ordered In₀.₅Ga₀.₅Se in Cm, No. 8; rev-vdW-DF2; a: 11.21 angstrom; unit-cell parameter b: 3.967 angstrom; lattice parameter c: 4.823 angstrom; volumetric mass density: 5.631 g cm⁻³; average nearest-neighbor distance: 2.545 angstrom; conventional unit cell angle β: 109.7 deg
Mg₂PbGeP₄ in I4̄, No. 82; HSE06; formation energy from the elements: -0.27 eV/atom
B4 MgSe; PBEsol; directionally averaged lattice thermal conductivity κL at 300 K: 16.04 W/m·K; lattice thermal conductivity κ⊥ (normal to c) at 300 K: 15.07 W/m·K; c-axis component of the lattice thermal conductivity tensor at 300 K: 17.97 W/m·K; average lattice thermal conductivity of the isotopically pure crystal at 300 K: 17.10 W/m·K
Pd₂HgCu₃ in P4/mmm, No. 123; r2SCAN; lowest zone-centre optic mode frequency (negative when imaginary): 76.19 cm⁻¹
Cs₂FBr in R3̄m, No. 166; DD-RSH-CAM; calculated band gap: 7.65 eV
CdCl₂ in P3̄m1, No. 164; HSE06+D3(BJ); calculated band gap: 4.98 eV [observed: CdCl2 (phase not stated): band gap = 6.7 eV (35 K, approximate, onset of interband transition above exciton peak, reflectance)]
AgAlSe2O8 in C2/m; PBEsol; Debye temperature from elastic constants: 323.7 K
AgN₂Te in P1̄, No. 2; rVV10; volume per atom: 26.0 Å³/atom
chalcopyrite AgAlTe₂, at p = 8 GPa; r2SCAN; a: 6.138 angstrom; lattice parameter c: 11.50 angstrom; volumetric mass density: 5.980 g cm⁻³; average nearest-neighbor distance: 2.572 angstrom; shortest bond length from Ag to its first coordination sphere: 2.670 angstrom; maximum distance from Ag to its first-shell neighbors: 2.670 angstrom [observed: AgAlTe2 (I-42d) at ambient pressure: a = 6.29, c = 11.83 Å (experiment)]
infinite-layer CaFeO₂ in P4/mmm, No. 123; PBEsol; lowest zone-centre optic mode frequency (negative when imaginary): 207.7 cm⁻¹
GaNbO₄ in C2/m, No. 12; HSE06; calculated lowest direct bandgap: 5.409 eV
NaGdSe₂ in R3̄m, No. 166, -1.6% isotropic strain within the (0001) plane; mTASK; largest atomic spin magnetic moment: 6.802 μB
ordered In₀.₂Al₀.₈P₀.₈As₀.₂ in R3m, No. 160, +2% [11̄00] uniaxial strain; r2SCAN; E_strained − E_unstrained: 3.309 meV per atom; stress along the uniaxial loading direction (positive for tension): 2.425 GPa
Ga₄N₃As in Pmm2, No. 25; LDA (remark: doubtful: it includes the strain energy of another functional's geometry); formation energy from the elements: -0.46 eV/atom
ordered Mg₀.₂Cd₀.₈S in R3m, No. 160, -3.6% (112̄0) biaxial strain, out-of-plane dimension fixed; HSE06; calculated band gap: 2.48 eV
Cu₃AsS₄ in P4̄3m, No. 215, -2% [110] uniaxial strain; PET-OMat-S (machine-learned potential) (remark: without LO-TO splitting); top zone-centre optical mode: 312 cm⁻¹
Mo₂PtB₂ in Immm, No. 71; PBEsol; bulk modulus B: 310 GPa
MgZn₂S₃ in P3m1, No. 156; r2SCAN; a: 3.868 angstrom; lattice parameter c: 9.505 angstrom; volumetric mass density: 3.389 g cm⁻³; average nearest-neighbor distance: 2.348 angstrom; shortest bond length from Mg to its first coordination sphere: 2.399 angstrom; maximum distance from Mg to its first-shell neighbors: 2.449 angstrom
WVC₂ in R3̄m, No. 166, at the lattice parameters of WTiC₂; r2SCAN; in-plane ρλ product: 5.956 10⁻¹⁶ Ω m²; (ρλ)_c: 6.261 10⁻¹⁶ Ω m²
Ba₂BN₂I in R3̄m, No. 166; r2SCAN; volume per atom: 27.3 Å³/atom
ordered LiAlSe₁.₅Te₀.₅ in C2, No. 5; PBEsol; calculated band gap: 2.54 eV
CaAgZnSi₂ in I4̄m2, No. 119, +3% isotropic strain within the (001) plane; r2SCAN; a: 4.316 angstrom; lattice parameter c: 10.30 angstrom; volumetric mass density: 4.667 g cm⁻³; average nearest-neighbor distance: 2.612 angstrom; shortest bond length from Ca to its first coordination sphere: 3.264 angstrom; maximum distance from Ca to its first-shell neighbors: 3.359 angstrom
LuAu₂In₂ in I4/mmm, No. 139, at the lattice parameters of LaAu₂In₂; MS2; near-Fermi-level density of states (DOS, window half-width ≈ 0.2 eV): 0.469 states/eV per atom
ordered Sc₀.₂₅In₀.₇₅N in P4̄3m, No. 215; HSE06; calculated band gap: 2.09 eV
AuNi in Pm3̄m, No. 221; EAM (force field); volume per atom: 13.9 Å³/atom
Sr₅MgSe₆ in C2/m, No. 12; r2SCAN; volume per atom: 29.2 Å³/atom
spinel CdAl₂O₄; r2SCAN+D3(BJ); ε(0): 9.0
ordered Hg₀.₄Zn₀.₆Se₀.₂Te₀.₈ in R3m, No. 160; r2SCAN+rVV10 (remark: doubtful: it includes the strain energy of another functional's geometry); formation energy from the elements: -0.38 eV/atom
Sr2Zn2Sb2O in P63/mmc; r2SCAN+D3(BJ)-ATM; formation energy from the elements: -1.32 eV/atom
La₂Co₂PbSi in P4mm, No. 99; LDA; magnetic moment: 0.25 Bohr magnetons per atom
CaHfO₃ in Cmcm, No. 63; HISS+SOC; maximum phonon frequency at Γ (simulation cell): 766.1 cm⁻¹
Sc₂HfGa in P4/mmm, No. 123; r2SCAN+SOC; near-Fermi-level density of states (DOS, window half-width ≈ 0.2 eV): 0.884 states/eV per atom; mean magnitude of the group velocity on the Fermi surface: 3.005 10⁵ m/s